cinnabar (HgS) (P3221), -3% biaxial strain in the (10-10) plane / HSE06+D3(BJ) / calculated direct gap E_g,dir: 2.192 eV [observed: unstrained HgS (P3221): band gap 2.0 eV]